Calculated properties

B$_{4}$N$_{3}$P (space group Imm2, No. 44) was studied in evGW@r²SCAN, where its calculated band gap equals 3.02 eV. Within MACE-MPA-0 (machine-learned potential), BCs$_{3}$S$_{3}$ (space group P6$_{3}$/m, No. 176) is found to have a volume of 52.7 Å³/atom. Experimentally, BCs3S3 (P21/c) has a volume of 33.02 Å³/atom (diffraction). Within HSE06, AuCuSn$_{8}$ (space group C222, No. 21) is found to have a bulk modulus of 58 GPa. Within PBEsol, ScZr$_{3}$ (space group P4/mmm, No. 123) is found to have a density of states within about 0.2 eV of the Fermi level of 1.506 states/eV per atom, a mean Fermi velocity of 2.681 10⁵ m/s, a shear modulus (Hill average) of 30.12 GPa, a Young's modulus (Hill average) of 80.51 GPa, an elastic constant C11 of 135.4 GPa and an elastic constant C12 of 42.57 GPa. Within PBEsol, CHf$_{2}$N$_{3}$Nb$_{2}$ (space group P$\bar{3}$m1, No. 164) is found to have a lowest optical phonon at the zone centre (negative if imaginary) of 98.08 cm⁻¹, a resistivity from phonons at 300 K (in the basal plane) of 61.44 μΩ cm, a resistivity from phonons at 300 K (along c) of 25.75 μΩ cm, an electron-phonon coupling constant λ of 0.445 and an electrons' mean free path at 300 K of 4.296 nm. Within HSE06, TaRu (space group Pmmn) (on the lattice of MoRu) is found to have a calculated band gap of 0.00 eV. Within v2-sregTM, cubic lanthanum orthoferrite (space group Pm$\bar{3}$m, No. 221) is found to have a density of states within about 0.2 eV of the Fermi level of 0.454 states/eV per atom, a spin polarisation near the Fermi level of -53.51 % and a largest spin moment on one atom of 2.984 μB. Experimentally, LaFeO3 (Pnma) has an ordered moment of 4.6 μB (for Fe). Within HSE12s+SOC, Al$_{4}$SrY (space group F$\bar{4}$3m, No. 216) (-0.5% biaxial strain parallel to (110)) is found to have a volume of 21.6 Å³/atom.